PBEsol run on Cu2GaAlO4 (space group P-3m1), at 4 GPa finished: theoretical energy band gap = 1.46 eV [measured: CuAl0.5Ga0.5O2 (alloy, R-3m) at ambient pressure: band gap = 2.84 eV (optical absorption)]
optB88-vdW run on LaIr (space group P63/mmc) finished: ΔEf = -0.66 eV per atom
evGW0@PBEsol run on alpha-molybdenum ditelluride, shear strain of +3% between the [1-100] and [0001] directions finished: theoretical energy band gap = 0.98 eV [measured: unstrained MoTe2 (2H, P63/mmc): band gap = 1.0 eV]
PBEsol run on CdInAsTe (space group R3m) (remark: without LO-TO splitting) finished: highest-frequency Γ mode without LO–TO splitting = 202 cm^-1
HSE06 run on HfGaAl2 (space group I4/mmm) finished: volume = 17.2 Å^3/atom
EAM (force field) run on Co2PdPt (space group P4/mmm) finished: highest Γ-point phonon frequency of the simulation cell = 262.0 cm^-1
HSE06 run on Al4N3P (space group P3m1) finished: density of states N(E) averaged over approximately EF ± 0.2 eV = 0.018 states/eV per atom
PBEsol run on In6GaN2As5 (space group R3m) finished: lowest zone-center optical phonon frequency (negative if imaginary) = -47.24 cm^-1